Within rev-vdW-DF2, an atomically thin sheet of lead tin selenide (PbSnSe3) (uniaxial strain εyy = +1.2%, y in-plane and ⊥ shortest lattice vector) (remark: doubtful) is found to have a work function Φ of 5.94 eV. copper iron titanium selenide (Cu2FeTiSe4) (I-42m) was studied in r2SCAN, where its heat of formation equals -0.58 eV/atom. Within LDA, GaBAsSb (R3m) (at a pressure of 2.5 GPa) is found to have a ΔV/V0 of -3.411 %. A sheet of BiInSb2Te6 (+1.2% biaxial strain in its plane) was studied in PBEsol (remark: doubtful), where its computed direct gap Eg,dir equals 0.759 eV. Within LDA (VWN), SeO2 (P42/mnm) (remark: doubtful) is found to have a DOS within ~0.2 eV of EF of 0.026 states/eV per atom. As2S3 (R-3m) was studied in LDA, where its V/N equals 19.1 Å3/atom. Experimentally, As2S3 (P21/c) has a volume of 23.38 Å³/atom (diffraction). Within HSE06@PBE, hafnium zirconate (P-4m2) (biaxially strained by -1.5% in the (001) plane) is found to have a computed direct gap Eg,dir of 6.507 eV. cesium manganese phosphide (CsMn2P2) (I4/mmm) (biaxially strained by -0.8% in the (001) plane) was studied in MACE-MPA-0 (machine-learned potential), where its strain energy equals 1.017 meV atom⁻¹ and its average in-plane stress (tensile positive) equals -0.956 GPa.